formula; symmetry; system; functional; remark; volume [Å³/atom]; measured
fcc Fe; -; -; MACE-MPA-0 (machine-learned potential); not the ground state; 10.3; volume 11.58 Å³/atom (diffraction)
ScAlO3; R3m, No. 160; -; PBE+D3(BJ); -; 11.2; ScAlO3 (Pnma): volume 9.30 Å³/atom (293 K, diffraction)
NaAgSe; P4/nmm, No. 129; -1.5% biaxial strain in the (001) plane; PBE; -; 22.2; -
delafossite CuInO2; R-3m; +2% biaxial strain in the (0001) plane; revPBE; -; 15.2; unstrained CuInO2 (R-3m): volume 13.60 Å³/atom (diffraction)